Task: estimate the DFT (PBE) result for LiAuCl2 in R-3m (remark: without LO-TO splitting).
Answer: top optical phonon 221 cm⁻¹

Q: What does PBE+D3(BJ) give for W2S3Se in Pmm2 (remark: without LO-TO splitting)?
A: The top optical phonon is 430 cm⁻¹.

Q: What does revPBE give for ordered Mg0.5Zn0.5S in P3m1 (remark: without LO-TO splitting)?
A: The top optical phonon is 347 cm⁻¹.

Task: estimate the DFT (LDA) result for a sheet of CuBr2 (remark: without LO-TO splitting).
Answer: top optical phonon 180 cm⁻¹

Task: estimate the CHGNet 0.3.0 (machine-learned potential) result for Pb3Cu3Sb2WO14 in P321 (remark: without LO-TO splitting).
Answer: top optical phonon 674 cm⁻¹

Q: What does DFT (PBEsol) give for BaAuInAs2 in P3m1 (-3% uniaxial strain along [0001]) (remark: without LO-TO splitting)?
A: The top optical phonon is 205 cm⁻¹.

Q: What does DFT (r2SCAN) give for B1 AlN (remark: without LO-TO splitting)?
A: The top optical phonon is 475 cm⁻¹.
In experiments on AlN (F-43m), the highest zone-centre phonon is 646 cm⁻¹ (film, infrared spectroscopic ellipsometry).

Q: What does DFT (PBEsol) give for hexagonal K3Sb (+2% biaxial strain in the (0001) plane, other dimensions held) (remark: without LO-TO splitting)?
A: The top optical phonon is 130 cm⁻¹.

Q: What does PET-MAD-S 1.6+D3(BJ) (machine-learned potential) give for Ba2ZrTiO6 in Amm2 (+1% biaxial strain in the (100) plane) (remark: without LO-TO splitting)?
A: The top optical phonon is 716 cm⁻¹.

Q: What does MACE-MPA-0 (machine-learned potential) give for GaAs in P6_3mc (on the lattice of InAs) (remark: without LO-TO splitting)?
A: The top optical phonon is 186 cm⁻¹.
Measurements on unstrained GaAs (F-43m) find a highest zone-centre phonon of 269.1 cm⁻¹ (polycrystal, 295 K, micro-Raman).

Task: estimate the MACE-MPA-0 (machine-learned potential) result for Ba3HfZr2O9 in P4/mmm (remark: without LO-TO splitting).
Answer: top optical phonon 735 cm⁻¹

Task: estimate the rigid-ion Morse (force field) result for ordered Sn0.5Si0.5O2 in P2_1 (remark: doubtful: it relaxed to a cell whose proportions differ from the given one's by over 8%; without LO-TO splitting).
Answer: top optical phonon 1018 cm⁻¹

Task: estimate the SevenNet-l3i5 (machine-learned potential) result for Ta3Mo2 in Fmmm (remark: without LO-TO splitting).
Answer: top optical phonon 224 cm⁻¹

Q: What does PET-MAD-S 1.6 (machine-learned potential) give for δ-WN in P-6m2 (at 8 GPa) (remark: without LO-TO splitting)?
A: The top optical phonon is 464 cm⁻¹.

Task: estimate the DFT (PBEsol) result for CuPt-ordered GaP0.5As0.5 (remark: without LO-TO splitting).
Answer: top optical phonon 351 cm⁻¹

Task: estimate the DFT (LDA) result for ordered In0.25Ga0.75As in Amm2 (remark: without LO-TO splitting).
Answer: top optical phonon 262 cm⁻¹

Task: estimate the MACE-MPA-0+D3(BJ) (machine-learned potential) result for Al4PAsSb2 in Cm (+2% biaxial strain in the (100) plane) (remark: without LO-TO splitting).
Answer: top optical phonon 401 cm⁻¹

Q: What does CHGNet 0.3.0 (machine-learned potential) give for ordered Sn0.25Si0.75 in P2_1/m (on the lattice of GeSi3) (remark: without LO-TO splitting)?
A: The top optical phonon is 490 cm⁻¹.

Q: What does PET-MAD-S 1.6 (machine-learned potential) give for In4AlP2Sb3 in R3m (remark: without LO-TO splitting)?
A: The top optical phonon is 318 cm⁻¹.

Task: estimate the DFT (r2SCAN) result for PdS in P6_3/mmc (remark: without LO-TO splitting).
Answer: top optical phonon 213 cm⁻¹
Experimentally, PdS (tetragonal PdS, P42/m) has a highest zone-centre phonon of 400.1 cm⁻¹ (ceramic, 10 K, Raman scattering).

Task: estimate the PET-OMat-S (machine-learned potential) result for PdF2 in P4_2/mnm (on the lattice of NiF2) (remark: without LO-TO splitting).
Answer: top optical phonon 615 cm⁻¹

Task: estimate the PET-OMat-S (machine-learned potential) result for tetragonal ZrO2 (+3% shear strain between [001] and [100]) (remark: without LO-TO splitting).
Answer: top optical phonon 623 cm⁻¹
Measurements on unstrained ZrO2 (tetragonal, P42/nmc) find a highest zone-centre phonon of 648 cm⁻¹ (powder, Raman spectroscopy).

Task: estimate the GFN1-xTB (tight binding) result for NbMoS2Se2 in R3m (remark: without LO-TO splitting).
Answer: top optical phonon 357 cm⁻¹

Q: What does DFT (PBEsol) give for TiNiSi2 in P4/mmm (remark: without LO-TO splitting)?
A: The top optical phonon is 411 cm⁻¹.